First-principles data

CsGa2In4Pt3 [No. 156] | r2SCAN+rVV10 | shear modulus G: 11 GPa | E: 31 GPa
Se3SiTb [No. 148] | r2SCAN | shear modulus G: 13 GPa | E: 31 GPa
Zr4Ta9C11 [P1] | r2SCAN | shear modulus G: 173 GPa | E: 420 GPa
Ga3LiMg3Te8 [No. 7] | r2SCAN | shear modulus G: 14 GPa | E: 37 GPa
Cs4F9KO3SnW [No. 6] | r2SCAN | shear modulus G: 13 GPa | E: 32 GPa
Ge2La2SiSr [No. 63] | r2SCAN | shear modulus G: 39 GPa | E: 96 GPa
Al6Be2CsO18ScV2 [No. 166] | r2SCAN | shear modulus G: 39 GPa | E: 96 GPa
Pt3Ga2Si4 [P-3m1] | r2SCAN | shear modulus G: 34 GPa | E: 96 GPa
Bi2C4CsSe [No. 10] | r2SCAN+rVV10 | shear modulus G: 27 GPa | E: 68 GPa
Sr4Al2Sb2Se3 [R-3m] | r2SCAN | shear modulus G: 30 GPa | E: 74 GPa
N5Sc3Ti3 [No. 14] | r2SCAN | shear modulus G: 142 GPa | E: 347 GPa
BeCu6Er6Si5 [No. 157] | r2SCAN | shear modulus G: 64 GPa | E: 159 GPa
Cu3Hg2I7 [No. 20] | r2SCAN+rVV10 | shear modulus G: 9 GPa | E: 24 GPa
NbNF [P4/mmm] | r2SCAN | shear modulus G: 123 GPa | E: 314 GPa
NaO8P2Sb [No. 12] | r2SCAN | shear modulus G: 33 GPa | E: 78 GPa
LaN4Y3 [No. 129] | r2SCAN | shear modulus G: 90 GPa | E: 219 GPa
Al2CO [No. 122] | r2SCAN | shear modulus G: 89 GPa | E: 227 GPa
half-Heusler MgNiSb | r2SCAN+rVV10 | shear modulus G: 50 GPa | E: 129 GPa
Fe5Ge6Mg7Mn5O32 [No. 2] | r2SCAN+U | shear modulus G: 79 GPa | E: 206 GPa
C2HfW [No. 166] | r2SCAN | shear modulus G: 224 GPa | E: 543 GPa
CsWMoO6F [P1] | r2SCAN+rVV10 | shear modulus G: 30 GPa | E: 74 GPa
C2SbTa2Ti2 [No. 194] | r2SCAN | shear modulus G: 93 GPa | E: 240 GPa
KMgSb [No. 129] | r2SCAN | shear modulus G: 16 GPa | E: 40 GPa
CuNiO4V [No. 2] | r2SCAN+U | shear modulus G: 29 GPa | E: 72 GPa
Na3O12Ru4 [No. 148] | r2SCAN | shear modulus G: 34 GPa | E: 89 GPa
GaNb3Si5 [No. 5] | r2SCAN | shear modulus G: 140 GPa | E: 333 GPa
Ca3Hf5Zr2N10 [R-3m] | r2SCAN | shear modulus G: 153 GPa | E: 369 GPa
NiAg6Au17 [P-62m] | r2SCAN | shear modulus G: 27 GPa | E: 77 GPa
OSr [No. 194] | r2SCAN | shear modulus G: 51 GPa | E: 129 GPa [experiment: OSr (Fm-3m): shear modulus 58.7 GPa; OSr (cubic, Fm-3m): Young's modulus 143 GPa (polycrystal, 293 K)]
AsBe2InTe2 [No. 9] | r2SCAN+rVV10 | shear modulus G: 36 GPa | E: 90 GPa
Ni4PbZn3 [No. 129] | r2SCAN | shear modulus G: 24 GPa | E: 64 GPa
B10FeLa2 [No. 55] | r2SCAN | shear modulus G: 160 GPa | E: 371 GPa